r²SCAN predicts that La$_{2}$Mg$_{6}$Ge$_{3}$ (space group #189) has an electric field gradient V$_{zz}$ at La of -5.14 ×10²¹ V/m², an asymmetry parameter η of the La EFG tensor of 0.00, a magnitude of e²qQ/h at the La site of 25.6 MHz, a position of the highest-frequency peak in the lanthanum NQR spectrum of 5.49 MHz, an electric field gradient V$_{zz}$ at Ge of -2.43 ×10²¹ V/m² and an asymmetry parameter η of the Ge EFG tensor of 0.52. r²SCAN predicts that SrCaNF (space group #160) has a m*$_{DOS}$ (electrons) of 0.43 m₀, an electron effective density of states (Nc) at 300 K of 7e+18 per cm³, a gap to the next-higher conduction band of 2.68 eV, a m$_{h}$* of 5.6 m₀, a DOS effective mass m*$_{DOS}$ (holes) of 26 m₀ and an effective density of states at the valence band edge at 300 K of 3.3e+21 per cm³. r²SCAN+rVV10 predicts that Ca5Ga2Sb6 (space group Pbam) has a VB1–VB2 splitting of 0.00 eV. r²SCAN gives CuInTiSe$_{3}$ (space group #63) a Cu-3d N(E$_{F}$) per eV per Cu atom of 0.029, an In-5s N(E$_{F}$) per eV per In atom of 0.018, an In-5p N(E$_{F}$) per eV per In atom of 0.008, a Ti-3d N(E$_{F}$) per eV per Ti atom of 0.32 and a Se-4p N(E$_{F}$) per eV per Se atom of 0.040. r²SCAN predicts that Mg$_{2}$VRh$_{3}$ (space group #123) has a volume-specific absorption cross-section σ$_{abs}$/V of a small sphere in H₂O (400–700 nm) of 13 μm²/μm³ and a volume-specific absorption cross-section σ$_{abs}$/V of a small sphere in H₂O (700–1350 nm) of 4.4 μm²/μm³. r²SCAN gives La$_{3}$Ni$_{2}$Ag$_{4}$ (space group #12) a spectral extent of optical hyperbolicity of 0.00 eV and an interband ε$_{2}$ averaged over 800–2500 nm of 37. r²SCAN predicts that Ca$_{2}$SiTe$_{4}$ (space group #62) has a r²SCAN bandgap excluding SOC of 1.73 eV. r²SCAN+rVV10 shifted to the HSE06 gap predicts that C$_{13}$H$_{13}$NO$_{2}$S (space group #2) has a RI (long-wavelength limit) of 1.82, a clamped-ion dielectric permittivity ε(∞) of 3.32, a n(589 nm) of 1.90, a birefringence Δn at long wavelengths of 0.538, a refractive-index anisotropy at 589 nm of 0.657 and a V$_{d}$ of 13. r²SCAN predicts that V8CrMn2 (space group C2/m) has a magnetic moment of 0.0 Bohr magnetons per atom. r²SCAN gives YSc$_{3}$Au$_{4}$ (space group #166) a real part of the dielectric constant at a wavelength of 633 nm of -3.9 and an ε″(633 nm) of 7.2. r²SCAN+rVV10 gives CoNb$_{2}$S$_{6}$ (space group #2) a ρ$_{calc}$ of 4.24 g/cm3. r²SCAN+rVV10 gives BaLi<sub>2</sub>Se<sub>4</sub>Sn (space group I-42m) an electron effective mass of 0.51 m₀. r²SCAN gives CoRu$_{3}$ (space group #187) a m(Co) of 1.82 Bohr magnetons. r²SCAN+rVV10 predicts that SrAg$_{2}$Br$_{4}$ (space group #12) has a ⟨q$_{Bader}$⟩(Ag) of 0.49 e, a ⟨q$_{Bader}$⟩(Sr) of 1.60 e and a ⟨q$_{Bader}$⟩(Br) of -0.64 e. r²SCAN predicts that Y$_{3}$Co$_{2}$Si$_{7}$ (space group #38) has an imaginary dielectric function ε$_{2}$ (interband only) at 0.5 eV of 57, an imaginary dielectric function ε$_{2}$ (interband only) at 0.75 eV of 33, an imaginary dielectric function ε$_{2}$ (interband only) at 1 eV of 24, an imaginary dielectric function ε$_{2}$ (interband only) at 1.25 eV of 24, an imaginary dielectric function ε$_{2}$ (interband only) at 1.5 eV of 21 and an imaginary dielectric function ε$_{2}$ (interband only) at 2 eV of 23. r²SCAN gives Sc$_{5}$Ni$_{3}$ (space group #193) a density of electronic states at ε$_{F}$ of 0.94 per eV per atom. r²SCAN+rVV10 gives osmium-189 Mössbauer spectra of OsC$_{6}$N$_{4}$H$_{8}$Cl$_{4}$ (space group #2) an Os isomer shift relative to a ¹⁸⁹Ir source of 0.69 mm/s. HSE06 gives Sn$_{4}$SeS$_{3}$ (space group #6) a theoretical VBM–CBM gap of 1.0 eV. Experimentally, SnS0.75Se0.25 (alloy, orthorhombic, Pnma) has a smallest direct gap of 1.2 eV (film, UV-Vis transmission). r²SCAN predicts that LaYPd$_{4}$In$_{2}$ (space group #187) has a bare Drude plasma energy of 4.70 eV, a minimum unscreened ħω_p over polarizations of 3.45 eV, a lowest plasmon frequency of 11.25 eV, a −ε′/ε″ (633 nm) of 0.91, an opaque-surface solar absorptance α$_{sol}$ of 38 % and a luminous transmittance of a 10 nm thick film of 53 %. r²SCAN+rVV10 gives Na4AgBr5 (space group Immm) a C$_{11}$ of 46.7 GPa, a C$_{12}$ of 13.5 GPa, a C$_{13}$ of 25.1 GPa, a C$_{22}$ of 56.3 GPa, a C$_{23}$ of 13.4 GPa and a C$_{33}$ of 45.6 GPa. r²SCAN gives HfTiW$_{14}$ (space group #65) an electric field gradient V$_{zz}$ at Hf of -1.83 ×10²¹ V/m², an asymmetry parameter η of the Hf EFG tensor of 0.59, a magnitude of e²qQ/h at the Hf site of 149 MHz, a position of the highest-frequency peak in the hafnium NQR spectrum of 30.7 MHz, an electric field gradient V$_{zz}$ at Ti of 0.73 ×10²¹ V/m² and an asymmetry parameter η of the Ti EFG tensor of 0.08. r²SCAN predicts that Zr2CSe (space group R-3m) has a real part of the dielectric constant at a wavelength of 633 nm of 4.6 and an ε″(633 nm) of 6.5. r²SCAN+SOC predicts that BiCdS2Cl (space group Pnma) has a VB spin splitting of 0.00 meV, a spin-splitting coefficient α$_{VB}$ of 0.00 eV Å, a conduction-band spin splitting of 0.00 meV and a spin-splitting strength α in the conduction band of 0.00 eV Å. r²SCAN+rVV10 shifted to the HSE06 gap gives C$_{30}$H$_{44}$S$_{4}$ (space group #2) a direct optical absorption onset E$_{onset}$ at 1 μm⁻¹ of 3.61 eV, a theoretical E$_{onset}$ − E$_{g}$ of 0.07 eV, a direct optical absorption onset E$_{onset}$ at 10 μm⁻¹ of 3.61 eV, an α at 589 nm (direct transitions only) of 0.00 per μm and a theoretical maximum power conversion efficiency of a 0.5 μm thick solar cell from direct absorption of 0.7 %. r²SCAN+rVV10 predicts that Na$_{4}$SrSi$_{2}$Te$_{6}$ (space group #5) has an E$_{form}$ of -0.9 eV atom⁻¹. r²SCAN predicts that Ca$_{2}$ZnGa$_{3}$ (space group #8) has a theoretical VBM–CBM gap of 0.0 eV. r²SCAN predicts that ScRhPdCu (space group #47) has a real part of the dielectric constant at a wavelength of 633 nm of 17 and an ε″(633 nm) of 30. r²SCAN predicts that Ca$_{4}$Pd$_{2}$Al$_{3}$ (space group #12) has a cell volume per atom of 25 Å^3/atom. r²SCAN predicts that Ca$_{2}$Rh$_{4}$ZnGe$_{3}$ (space group #115) has an electric field gradient V$_{zz}$ at Ca of 0.58 ×10²¹ V/m², an asymmetry parameter η of the Ca EFG tensor of 0.19, a magnitude of e²qQ/h at the Ca site of 0.570 MHz, a position of the highest-frequency peak in the calcium NQR spectrum of 0.122 MHz, an electric field gradient V$_{zz}$ at Zn of 1.03 ×10²¹ V/m² and an asymmetry parameter η of the Zn EFG tensor of 0.00. r²SCAN gives CuZn$_{2}$GaSe$_{4}$ (space group #160) an electric field gradient V$_{zz}$ at Cu of 5.23 ×10²¹ V/m², an asymmetry parameter η of the Cu EFG tensor of 0.00, a magnitude of e²qQ/h at the Cu site of 27.8 MHz, a position of the highest-frequency peak in the copper NQR spectrum of 13.9 MHz, an electric field gradient V$_{zz}$ at Ga of -1.24 ×10²¹ V/m² and an asymmetry parameter η of the Ga EFG tensor of 0.00. r²SCAN predicts that RbUO$_{3}$F (space group #11) has a cell volume per atom of 17 Å^3/atom. r²SCAN gives PdP4 (space group P21/c) a Pd 4d orbital occupancy per atom of 9.1, an occupied Pd 4d band centre relative to E$_{F}$ of -4.26 eV, a P 3p orbital occupancy per atom of 3.4 and an occupied P 3p band centre relative to E$_{F}$ of -5.34 eV.